Simulation summary

Li₂MoS₄ in I-42m / rev-vdW-DF2 / average electron effective mass: 0.70 m_0
Zn3STe2 in P3m1, -0.5% uniaxial strain along [1-100] / GLLB-SC / directionally averaged hole effective mass (harmonic mean): 0.301 m_0
Co₄Pd₃Ru in Immm / MACE-MPA-0 (machine-learned potential) / cell volume per atom: 13.2 Å³ per atom
Pd₃Co₂In₂ in C2/m, biaxially strained by +1.5% in the (100) plane / MVS (remark: doubtful: the average over energy may be far from the value at the Fermi level itself, and can even change the other way) / mean density of states in a window of roughly ±0.2 eV centred on E_F: 0.747 states/eV per atom
cubic SrTiO₃, shear strain of +1.5% between the [001] and [110] directions / LAK / average electron effective mass: 0.65 m_0 [experimental value: SrTiO3 (Pm-3m): electron mass = 1.8 mₑ (roughly, a density-of-states mass, at light doping, below 9 K, from the electronic specific heat, on Nb-doped single crystals)]
Zr₃GeN in Cmcm / vdW-DF2 / ΔE_f: -1.06 eV per atom
CO2 in P42/mnm, at 1 GPa / LDA / cell volume per atom: 11.4 Å³ per atom [experimental value: CO2 (Pa-3) at ambient pressure: volume = 14.82 Å³/atom (150 K, diffraction)]
Sn₃STe₂ in Cm / r²SCAN / cell volume per atom: 30.5 Å³ per atom
Hf₆PtSn in P-3 / r²SCAN / length of lattice vector a: 7.718 Å / lattice parameter c: 9.499 Å / ρ_calc: 14.08 g cm⁻³ / mean distance to the closest neighbouring atom: 2.792 Å / distance from hafnium to the closest atom in its first coordination shell: 2.711 Å / longest Hf bond length in the first coordination shell: 3.539 Å
Y2V2O7 in Fd-3m, +2.25% biaxial strain in the (111) plane / HSE / net spin moment: 0.18 Bohr magnetons per atom
BaHfAs₂O₈ in P-3m1 / SCAN / lowest photon energy hν with α ≥ 10 μm⁻¹: 5.677 eV / R at 589 nm: 8.284 % / refractive index at 589 nm: 1.808 / absorption index k at 589 nm: 0.000 / refractive index at 193 nm: 2.353 / absorption index k at 193 nm: 0.523
CoAu₇ in I4/mmm / GGA-PBEsol / net spin moment: 0.00 Bohr magnetons per atom
Rb2CdZnF6 in Fm-3m / PET-MAD-S 1.6 (machine-learned potential) / G_Hill: 31.66 GPa / Hill-averaged Young's modulus: 82.89 GPa / second-order elastic constant C11: 125.8 GPa / second-order elastic constant C12: 45.72 GPa / second-order elastic constant C44: 27.03 GPa / VRH Poisson's ratio: 0.309
Al₄PAsBiSb in Pm / LDA (remark: doubtful: the gap is so narrow that the bands may be inverted) / average electron effective mass: 0.08 m_0
Rh2O3(II)-type Fe₂O₃ in Pbcn, +1% [100] uniaxial strain / PET-OMat-S (machine-learned potential) / total energy per atom referenced to zero strain: 0.629 meV atom⁻¹ / σ_uniaxial (tensile > 0): 1.996 GPa
NaPuCO₅ in P6₃/mmc, biaxially strained by +1.2% in the (11-20) plane / GGA-PBEsol / maximum site-projected spin moment: 2.362 μ_B / total energy per atom referenced to zero strain: 0.928 meV atom⁻¹ / average in-plane stress (σ_xx + σ_yy)/2 (tensile > 0): 0.970 GPa